DFT results

According to DFT-PBEsol, SrCaHfSnO₆ [F4̄3m] has a ΔE_f of -2.85 eV atom⁻¹.

According to HSE06@PBE, CdZnIn₄O₈ [F4̄3m] (+1.5% strain along [001], no Poisson relaxation) has a calculated direct gap E_g,dir of 2.558 eV.

Experiment gives unstrained TaVO5 (Pnma) a volume of 16.19 Å³/atom (diffraction). At the DFT-PBEsol level, TaVO₅ [Pnma] ((001) biaxial strain, ε = -2.4%) shows a V/N of 16.2 Å³ per atom.

At the B3LYP level, cubic PbTiO₃ [Pm3̄m] shows a calculated energy band gap of 3.11 eV.

According to DFT-PBE, TaMo [Cmmm] has a density of electronic states g(E) within roughly 0.2 eV on either side of the Fermi level of 0.722 states/eV per atom and a mean carrier speed at the Fermi energy of 6.523 10⁵ m/s.

According to rVV10, Mn₂SSe [P4mm] ((001) biaxial strain, ε = +1.5%) has a V/N of 21.2 Å³ per atom.

In the lab, Ag (Fm-3m) shows a bulk modulus of 101 GPa (fcc, 298 K). At the DFT (LDA) level, Ag shows a K_0 of 136 GPa.

Experiment gives GaN (P63mc) a Debye temperature of 600 K (wurtzite). At the DFT-PBEsol level, GaN shows a Debye temperature from elastic constants of 616.2 K.

At the optB88-vdW level, PbGe3S4 [Pm] (on the lattice of PbGe3Se4) shows an effective mass of electrons of 0.38 m0.

Experimentally, RuSb2 (Pnnm) has a volume of 21.05 Å³/atom (diffraction). According to PET-OMat-S+D3(BJ) (machine-learned potential), marcasite-type RuSb₂ has a V/N of 21.1 Å³ per atom.

When V3Si (Pm-3n) is measured, the Young's modulus is 213 GPa (ultrasonic), the C11 is 233.6 GPa (single crystal, 77 K, ultrasonic), the C12 is 151 GPa (A15, single crystal, 77 K) and the C44 is 77.1 GPa (single crystal, 77 K, ultrasonic). At the DFT-r2SCAN level, A15 V₃Si shows a density of electronic states g(E) within roughly 0.2 eV on either side of the Fermi level of 1.411 states/eV per atom, a Hill-averaged shear modulus G_H of 42.38 GPa, an E_Hill of 119.0 GPa, an elastic constant C11 of 246.8 GPa, an elastic constant C12 of 186.1 GPa and an elastic constant C44 of 53.00 GPa.

Experimentally, ZnS (P63mc) has a band gap of 3.85 eV (4H). According to DFT-HSE06, 4H-ZnS has a calculated energy band gap of 3.28 eV.

At the DFT-PBEsol level, PtNi₂ [I4/mmm] shows a density of electronic states g(E) within roughly 0.2 eV on either side of the Fermi level of 1.628 states/eV per atom, a mean carrier speed at the Fermi energy of 2.811 10⁵ m/s, a spin polarization around the Fermi energy of -72.63 % and a largest single-site spin moment (m_max) of 0.770 μB.

At the TPSS level, rock-salt LiBr shows an effective mass of electrons of 0.34 m0.

Measurements on CaO (Fm-3m) find a smallest direct gap of 6.88 eV (NaCl type, single crystal, 2 K, direct gap at X point). According to GW (G0W0@PBE), CaO has a calculated direct gap E_g,dir of 6.362 eV.

According to DFT-PBEsol, Al4PAs3 [R3m] (+1.5% biaxial strain in the (0001) plane) has a lattice strain perpendicular to the (0001) planes of -0.771 %.

At the LAK level, BiVO₄ [P2/m] (remark: doubtful: it includes the strain energy of another functional's geometry) shows a ΔE_f of -1.85 eV atom⁻¹.

According to DFT-r2SCAN, Pb3ZrHf2O9 [P4/mmm] (remark: doubtful) has a hole effective mass (harmonic mean over directions) of 1.673 m0.

Experiment gives Si0.5Ge0.5 (diamond-type random alloy, Fd-3m) a highest zone-centre phonon of 490 cm⁻¹ (film, 300 K, Raman scattering). According to GFN1-xTB (tight binding), SiGe [Pmna] ((001) biaxial strain, ε = -3%) (remark: without LO-TO splitting) has a highest-frequency Γ mode without LO–TO splitting of 462 1/cm.

Experimentally, Tl4SnS4 (P21/c) has a band gap of 2.0 eV. According to DFT-r2SCAN, Tl4SnS4 [P-43m] has a calculated direct gap E_g,dir of 1.598 eV.

According to HSE03, ZrSn3S3Se5 [P3m1] (on the lattice of TiSn3S3Se5) has a calculated energy band gap of 0.85 eV.

At the r²SCAN+rVV10 level, In₂PAs [R3m] ((0001) biaxial strain, ε = -1.2%) (remark: doubtful: it includes the strain energy of another functional's geometry) shows an E_strain of -4.492 meV atom⁻¹.

According to PET-OMat-S (machine-learned potential), HfZrO₄ [Pmmn] (uniaxially strained by +0.8% along [001]) has a V/N of 11.5 Å³ per atom.

According to GW (G0W0@PBE), ZrSi₂O₆ [C2] (uniaxially strained by +2% along [100]) has a calculated energy band gap of 7.38 eV.